Simulation summary

Q: What does HSE06+D3 give for C16H24Cl2N2O4 (space group P-1) (+2% biaxial strain in the (001) plane) (remark: doubtful: two programs disagree under rVV10)?
A: The unit-cell edge length c is 10.12 Å.
In the lab, C16H24Cl2N2O4 (P-1) shows a = 5.124, b = 8.706, c = 10.451 Å (on the paper's own axes).

Task: estimate the r2SCAN result for the scandium nickel silicide ScNi2Si3 (space group I4/mmm) (uniaxially strained by +1% along [100]).
Answer: unit-cell edge length c 23.42 Å, crystallographic density D_x 4.831 g/cm3, mean nearest-neighbour distance 2.345 Å, shortest Sc nearest-neighbour distance 2.881 Å, longest Sc–neighbour distance in the first coordination sphere 3.031 Å and strain averaged over the two transverse directions -0.211 %

Q: What does HSE06+D3 give for urea (CH4N2O)?
A: The unit-cell edge length c is 4.664 Å, the crystallographic density D_x is 1.405 g/cm3, the mean nearest-neighbour distance is 1.074 Å, the shortest O nearest-neighbour distance is 1.264 Å and the longest O–neighbour distance in the first coordination sphere is 1.264 Å.
In experiments on it, a = 5.578, c = 4.686 Å (293 K, diffraction).

Task: estimate the r2SCAN result for T′-lanthanum copper oxide (space group I4/mmm) ((100) in-plane biaxial strain of -0.8%).
Answer: unit-cell edge length c 12.49 Å, crystallographic density D_x 6.765 g/cm3, mean nearest-neighbour distance 2.203 Å, shortest O nearest-neighbour distance 1.980 Å, longest O–neighbour distance in the first coordination sphere 2.370 Å and out-of-plane strain normal to (100) 0.726 %
Experimentally, unstrained La2CuO4 (Cmce) has a density of 7.03 g/cm³ (single crystal, annealed in N2). Experimentally, unstrained La2CuO4 (tetragonal K2NiF4 type, I4/mmm) has a = 3.778, c = 13.093 Å.

Q: What does r2SCAN give for the niobium molybdenum oxide NbMo2O6 (space group P4_2/mnm) ((100) in-plane biaxial strain of +3%)?
A: The unit-cell edge length c is 8.795 Å, the crystallographic density D_x is 6.034 g/cm3, the mean nearest-neighbour distance is 1.987 Å, the shortest O nearest-neighbour distance is 1.943 Å, the longest O–neighbour distance in the first coordination sphere is 2.149 Å and the out-of-plane strain normal to (100) is -3.735 %.

Task: estimate the r2SCAN result for the Ir-Ag-Cu compound Ir3AgCu2 (space group P3m1) ((10-10) in-plane biaxial strain of +0.5%).
Answer: unit-cell edge length c 13.31 Å, crystallographic density D_x 15.97 g/cm3, mean nearest-neighbour distance 2.615 Å, shortest Cu nearest-neighbour distance 2.515 Å, longest Cu–neighbour distance in the first coordination sphere 2.718 Å and out-of-plane strain normal to (10-10) -0.368 %

Q: What does r2SCAN give for Chevrel-phase Mo3S4 (uniaxially strained by -1.5% along [1-100])?
A: The unit-cell edge length c is 11.03 Å, the crystallographic density D_x is 5.143 g/cm3, the mean nearest-neighbour distance is 2.418 Å, the shortest S nearest-neighbour distance is 2.412 Å, the longest S–neighbour distance in the first coordination sphere is 2.456 Å and the strain averaged over the two transverse directions is 0.492 %.
In the lab, unstrained Mo3S4 (R-3) shows a = 9.2, c = 10.88 Å (diffraction). In the lab, unstrained Mo3S4 (R-3) shows a density of 5.2 g/cm³ (X-ray density from lattice parameters).

Task: estimate the HSE06 result for platinous sulfide (PtS) (space group P4_2/m) ((100) in-plane biaxial strain of -2%).
Answer: unit-cell edge length c 6.461 Å, crystallographic density D_x 11.30 g/cm3, mean nearest-neighbour distance 2.303 Å, shortest Pt nearest-neighbour distance 2.290 Å, longest Pt–neighbour distance in the first coordination sphere 2.340 Å and out-of-plane strain normal to (100) 2.127 %
Experiment gives unstrained PtS (cooperite, P42/mmc) a density of 10.254 g/cm³ (X-ray).

Q: What does HSE06 give for CuZnHgBSe4 (space group I-4) (uniaxially strained by -0.5% along [100])?
A: The unit-cell edge length c is 10.57 Å, the crystallographic density D_x is 6.466 g/cm3, the mean nearest-neighbour distance is 2.242 Å, the shortest Se nearest-neighbour distance is 2.073 Å and the longest Se–neighbour distance in the first coordination sphere is 2.073 Å.

Task: estimate the PBEsol result for the dysprosium copper nickel germanide DyCuNiGe2 (space group I-4m2) (uniaxially strained by -1.5% along [100]).
Answer: unit-cell edge length c 10.06 Å, crystallographic density D_x 8.968 g/cm3, mean nearest-neighbour distance 2.502 Å, shortest Dy nearest-neighbour distance 3.072 Å, longest Dy–neighbour distance in the first coordination sphere 3.232 Å and strain averaged over the two transverse directions 0.416 %

Q: What does HSE06+D3 give for C5N4 (space group R3c) ((11-20) in-plane biaxial strain of +1%)?
A: The unit-cell edge length c is 11.70 Å, the crystallographic density D_x is 1.404 g/cm3, the mean nearest-neighbour distance is 1.185 Å, the shortest N nearest-neighbour distance is 1.148 Å, the longest N–neighbour distance in the first coordination sphere is 1.148 Å and the out-of-plane strain normal to (11-20) is -0.172 %.
When unstrained C5N4 (R3c) is measured, a = 9.062, c = 11.625 Å.

Task: estimate the r2SCAN result for the Ni-Au-In compound NiAu3In (space group I4mm) ((100) in-plane biaxial strain of -1%).
Answer: unit-cell edge length c 17.08 Å, crystallographic density D_x 15.01 g/cm3, mean nearest-neighbour distance 2.754 Å, shortest Au nearest-neighbour distance 2.642 Å, longest Au–neighbour distance in the first coordination sphere 3.268 Å and out-of-plane strain normal to (100) 2.101 %

Q: What does r2SCAN give for Ti3TaAl2C2 (space group P3m1) (-0.75% biaxial strain in the (10-10) plane)?
A: The unit-cell edge length c is 13.70 Å, the crystallographic density D_x is 6.061 g/cm3, the mean nearest-neighbour distance is 2.295 Å, the shortest Ti nearest-neighbour distance is 2.094 Å, the longest Ti–neighbour distance in the first coordination sphere is 2.116 Å and the out-of-plane strain normal to (10-10) is 0.351 %.

Q: What does r2SCAN give for Ge3Si2C (space group P3m1) ((10-10) in-plane biaxial strain of -2%)?
A: The unit-cell edge length c is 18.12 Å, the crystallographic density D_x is 4.477 g/cm3, the mean nearest-neighbour distance is 2.165 Å, the shortest Ge nearest-neighbour distance is 1.999 Å, the longest Ge–neighbour distance in the first coordination sphere is 2.411 Å and the out-of-plane strain normal to (10-10) is 1.187 %.

Task: estimate the rVV10 result for oxygen (O) (space group Cmcm) (initial space group Cmcm).
Answer: unit-cell edge length c 3.088 Å, crystallographic density D_x 2.262 g/cm3, mean nearest-neighbour distance 1.226 Å and shortest O nearest-neighbor distance 1.226 Å
Experimentally, O2 (solid, Pm-3n) has a density of 1.3587 g/cm³ (54.361 K, solid at triple point).

Task: estimate the PBEsol result for ErCoC (space group P42/mmc) (-0.8% uniaxial strain along [100]).
Answer: unit-cell edge length c 6.697 Å, crystallographic density D_x 9.291 g/cm3, mean nearest-neighbour distance 2.003 Å, shortest C nearest-neighbour distance 1.775 Å, longest C–neighbour distance in the first coordination sphere 1.790 Å and strain averaged over the two transverse directions 0.182 %

Task: estimate the HSE06 result for akimotoite (MgSiO3) (space group R-3) (-3% biaxial strain in the (11-20) plane).
Answer: unit-cell edge length c 13.14 Å, crystallographic density D_x 3.993 g/cm3, mean nearest-neighbour distance 1.783 Å, shortest Si nearest-neighbour distance 1.734 Å, longest Si–neighbour distance in the first coordination sphere 1.839 Å and out-of-plane strain normal to (11-20) 1.677 %
In the lab, unstrained MgSiO3 (akimotoite, R-3) shows a density of 3.8 g/cm³. In the lab, unstrained MgSiO3 (ilmenite, R-3) shows a = 4.722, c = 13.56 Å (hexagonal setting, powder X-ray diffraction).

Q: What does PBEsol give for the thallium telluride Tl2Te5 (space group C2/m) (remark: doubtful)?
A: The unit-cell edge length c is 5.412 Å.

Q: What does PBEsol give for the manganese iron germanide MnFeGe2 (space group P4/mmm) ((100) in-plane biaxial strain of -2.25%)?
A: The unit-cell edge length c is 5.631 Å, the crystallographic density D_x is 9.121 g/cm3, the mean nearest-neighbour distance is 2.474 Å, the shortest Mn nearest-neighbour distance is 2.476 Å, the longest Mn–neighbour distance in the first coordination sphere is 2.476 Å and the out-of-plane strain normal to (100) is 2.114 %.

Q: What does r2SCAN give for the W-Pd-Ga compound WPd6Ga (space group P4/mmm) ((100) in-plane biaxial strain of +2%)?
A: The unit-cell edge length c is 7.999 Å, the crystallographic density D_x is 12.29 g/cm3, the mean nearest-neighbour distance is 2.725 Å, the shortest Pd nearest-neighbour distance is 2.714 Å, the longest Pd–neighbour distance in the first coordination sphere is 2.861 Å and the out-of-plane strain normal to (100) is -2.288 %.

Q: What does r2SCAN give for wurtzite CdTe (space group P63mc) (-1.6% biaxial strain in the (10-10) plane)?
A: The unit-cell edge length c is 7.475 Å, the crystallographic density D_x is 5.737 g/cm3, the mean nearest-neighbour distance is 2.824 Å, the shortest Cd nearest-neighbour distance is 2.824 Å, the longest Cd–neighbour distance in the first coordination sphere is 2.835 Å and the out-of-plane strain normal to (10-10) is 1.650 %.
As measured, unstrained CdTe (hexagonal, P63mc) has a = 4.57, c = 7.47 Å. As measured, unstrained CdTe (wurtzite, P63mc) has a density of 5.9 g/cm³ (300 K).

Q: What does r2SCAN give for Sc5Sb4Se (space group I4/m) (uniaxially strained by +0.75% along [100])?
A: The unit-cell edge length c is 5.823 Å, the crystallographic density D_x is 5.328 g/cm3, the mean nearest-neighbour distance is 2.873 Å, the shortest Sc nearest-neighbour distance is 2.834 Å, the longest Sc–neighbour distance in the first coordination sphere is 2.952 Å and the strain averaged over the two transverse directions is -0.152 %.

Q: What does HSE06 give for the magnesium aluminum selenide MgAl2Se4 (space group P-42m) (P222 ordered phase)?
A: The unit-cell edge length c is 5.454 Å, the crystallographic density D_x is 3.700 g/cm3 and the mean nearest-neighbour distance is 2.431 Å.

Q: What does HSE06 give for chalcopyrite silver gallium disulfide (space group I-42d) ((100) in-plane biaxial strain of +0.8%)?
A: The unit-cell edge length c is 10.53 Å, the crystallographic density D_x is 4.596 g/cm3, the mean nearest-neighbour distance is 2.362 Å, the shortest Ag nearest-neighbour distance is 2.570 Å, the longest Ag–neighbour distance in the first coordination sphere is 2.573 Å and the out-of-plane strain normal to (100) is -0.984 %.
As measured, unstrained AgGaS2 (I-42d) has c = 10.28 Å. As measured, unstrained AgGaS2 (chalcopyrite, I-42d) has a density of 4.72 g/cm³ (X-ray).